DFT results

Formula  Space group  measured  Functional  V/N [Å3/atom]
Bi3SbTe6  R3m  -  HSE06 hybrid DFT  35.8
Mg2Ti3O8  P63mc  -  r2SCAN+rVV10  10.8
BaCu3O4  #65  volume = 14.80 Å³/atom (diffraction)  r2SCAN+U  15.0
LaGeS3  #14  -  r2SCAN+rVV10  23.6
CuTeSe  #198  -  r2SCAN+rVV10  21.5
H-type La2Si2O7  -  volume = 13.17 Å³/atom (diffraction)  r2SCAN meta-GGA  13.2
TiGeTe4  #36  -  r2SCAN+D4  28.6
Sb3AsTe6  #26  -  r2SCAN+rVV10  32.8
Cs12Au6Sn  #204  -  r2SCAN meta-GGA  52.8
MgZn2Te3  #9  -  HSE06+D3  29.0
LuMg4Ga2  #65  -  r2SCAN meta-GGA  21.1
GeSi53  #216  -  HSE06 hybrid DFT  20.2
CaBi2Te4  #166  -  vdW-DF-cx  33.5
Ba2CaP2  #72  -  r2SCAN+rVV10  33.1
Hf4CuGe4  #12  -  r2SCAN meta-GGA  17.4
CuHgInTe3  I-42d  -  r2SCAN meta-GGA  32.0
Sm2Pd5Cu5  Cmmm  -  r2SCAN meta-GGA  16.4
MnSc2S4  Fd-3m  volume = 21.30 Å³/atom (diffraction)  r2SCAN meta-GGA  21.3
V64AlSi31C32  #187  -  r2SCAN meta-GGA  11.2
Na2PtH2F8  #12  -  r2SCAN meta-GGA  11.4
Hf5Ga2C3  R-3m  -  r2SCAN meta-GGA  15.5
RuGa2  #70  -  r2SCAN meta-GGA  14.0
GaTi2F9  P-3m1  -  r2SCAN meta-GGA  14.5
AsS2  C2  -  rev-vdW-DF2  22.7